Computed values

compound	space group	system	experiment	theory	remark	ω_max(Γ) [cm-1]
SiGe11	P3m1, no. 156	-	-	GFN1-xTB (tight binding)	without LO-TO splitting	314
GaAlPAs	R3m, no. 160	(11-20) biaxial strain, ε_∥ = +1%, ε_⊥ = 0	-	DFT (PBEsol)	without LO-TO splitting	410
MoSiC2	P-4m2, no. 115	-	-	SevenNet-l3i5 (machine-learned potential)	doubtful: it relaxed to a cell whose proportions differ from the given one's by over 8%; without LO-TO splitting	833
LiH	Fm-3m, no. 225	-2% (111) biaxial strain	unstrained LiH (Fm-3m): highest zone-centre phonon = 592 cm⁻¹ (zone-centre TO phonon)	DFT (PBEsol)	without LO-TO splitting	669
Mg3ZnF8	Cmmm, no. 65	-	-	SevenNet-l3i5 (machine-learned potential)	without LO-TO splitting	492
Co2SiWO7	Cm, no. 8	-	-	PET-OMat-S (machine-learned potential)	without LO-TO splitting	998
CrBO3	R-3c	-	-	DFT (PBEsol)	without LO-TO splitting	1239
Al2AsSb	R3m, no. 160	under uniaxial strain of -1% in the [11-20] direction	-	DFT (PBEsol)	without LO-TO splitting	357
Mg2SnSiN4	I-4, no. 82	-	-	PET-OMAD-S (machine-learned potential)	without LO-TO splitting	757
Zn2TiSiO6	P4/mmm	-	-	rigid-ion Morse (force field)	without LO-TO splitting	915
Zn2SnSiO6	R3, no. 146	-	-	rigid-ion Morse (force field)	without LO-TO splitting	835
WMoO6	P21/m, no. 11	-	-	DFT (PBEsol)	without LO-TO splitting	1020